Calculated properties

ordered HgSe0.4Te0.6 (No. 5), +3% (001) biaxial strain; SevenNet-0 (machine-learned potential); strain-induced change in total energy 6.289 meV per atom; avg. in-plane stress (+ = tension) 0.986 GPa
BiSb3Se4Te2 (No. 6), +0.8% (001) biaxial strain; HSE06@PBE; calculated minimum direct band gap 0.574 eV
NbTaAsP (No. 25), -0.75% (001) biaxial strain; r2SCAN; largest As–ligand distance in the first coordination shell 2.612 angstrom; out-of-plane strain normal to (001) 0.697 %
GaCuSSe (No. 9), +1.2% (100) biaxial strain; AM05+U; volume per atom 20.3 Å3/atom
Sn2GeSiO8 (Cmmm); PBEsol; unit-cell edge length a 6.362 angstrom; lattice constant b 6.491 angstrom; cell length c 6.021 angstrom; calculated density 6.226 g/cc; ⟨dNN⟩ 1.865 angstrom
ordered TaAs0.5P0.5 (No. 44), -2% (001) biaxial strain; PBE+SOC; calculated band gap 0.00 eV
MoTa (No. 166); rev-vdW-DF2; volume per atom 16.7 Å3/atom
Hg3Se2 (P-421m); PBEsol; volume per atom 26.6 Å3/atom
Ta5W (No. 10); PBEsol; density of electronic states g(E) within roughly 0.2 eV on either side of the Fermi level 1.063 states/eV per atom
6R-tantalum disulfide, R3m configuration 2 prior to optimization; LDA; density of electronic states g(E) within roughly 0.2 eV on either side of the Fermi level 0.533 states/eV per atom
PdBr2 (palladium(II) bromide), nanosheet; HSE06 (remark: doubtful: this k-mesh is coarse for a metal); work function 5.65 eV
CuAu-ordered Al0.5Ga0.5As (No. 115), -1.5% (110) biaxial strain; r2SCAN; strain-induced change in total energy 4.020 meV per atom; avg. in-plane stress (+ = tension) -1.919 GPa
Ag2PbO2 (silver plumbite) (No. 15), -4.5% (001) biaxial strain; r2SCAN; calculated band gap 1.42 eV
KSrVO4 (potassium strontium vanadate) (No. 62), +3% (100) biaxial strain; PBE (remark: doubtful); me* 5.03 m_e
Co3Cs2N2S (No. 191); revPBE; net magnetization 0.80 μB/atom
zinc-blende indium phosphide (No. 216); LDA (remark: without LO-TO splitting); top zone-centre optical mode 303 cm^-1; vs measured: highest zone-centre phonon = 302 cm⁻¹ (zinc blende, confocal micro-Raman)
AgMo2Te4 (No. 227); revTPSS (remark: doubtful: it includes the strain energy of another functional's geometry); heat of formation 0.16 eV/atom
HgCdSTe (No. 156); PET-OMat-S (machine-learned potential); bulk modulus B0 39 GPa
CoPt4Pd3Si8 (Pm), +2.4% uniaxial strain along [100]; PET-OMat-S (machine-learned potential); strain-induced change in total energy 2.974 meV per atom; uniaxial stress (+ tensile, − compressive) 2.671 GPa
HfLi5NAs2 (No. 123); r2SCAN; density of electronic states g(E) within roughly 0.2 eV on either side of the Fermi level 0.074 states/eV per atom; Hill-averaged shear modulus GH 50.90 GPa; VRH Young's modulus 122.3 GPa; c11 131.7 GPa; c12 32.61 GPa; c13 17.66 GPa
GaInO3 (No. 8), +2% uniaxial deformation along [010], cell otherwise fixed; PBE (remark: doubtful); hole eff. mass (directional harmonic avg.) 0.731 m_e
AuLi5Cl6 (R3), +1.2% uniaxial strain along [0001]; PBE; volume per atom 21.9 Å3/atom
RhCd2 (P4/mmm); PBEsol; volume per atom 20.4 Å3/atom
In7N2P3As2 (No. 44); PET-OMat-S (machine-learned potential); volume per atom 23.9 Å3/atom
ordered Ta0.5Nb0.5As (No. 44); MACE-MPA-0+D3(BJ) (machine-learned potential); heat of formation -0.64 eV/atom
CoFe6 (No. 12), uniaxial strain ∥ [001]: -1%; PBE; largest Co–ligand distance in the first coordination shell 2.459 angstrom; mean transverse normal strain 0.242 %
ordered Hf0.75Zr0.25 (No. 25), at 2 GPa; PBEsol; volume per atom 21.5 Å3/atom
TiTaS2Se2 (No. 12), +0.75% (100) biaxial strain; LDA; density of electronic states g(E) within roughly 0.2 eV on either side of the Fermi level 0.435 states/eV per atom
NaTi2CAs (P4mm), -2.4% uniaxial strain along [100]; MACE-MPA-0 (machine-learned potential); volume per atom 19.8 Å3/atom
tetragonal zirconia, +2.4% uniaxial deformation along [001], cell otherwise fixed; GLLB-SC; calculated minimum direct band gap 7.359 eV; vs measured: ZrO2 (tetragonal, P42/nmc): smallest direct gap = 5.87 eV (film, nanostructure, 5 nm layers in Al2O3 nanolaminate, Al2O3 absorption subtracted, optical transmission and reflection)
orthorhombic TiNiSi (Pnma), -2% biaxial strain in the (001) plane; PET-OMAD-S (machine-learned potential); strain-induced change in total energy 10.66 meV per atom; avg. in-plane stress (+ = tension) -6.935 GPa
LiAsO3 (lithium metaarsenate) (No. 167), +1.5% (0001) biaxial strain; PBEsol; out-of-plane strain normal to (0001) -0.345 %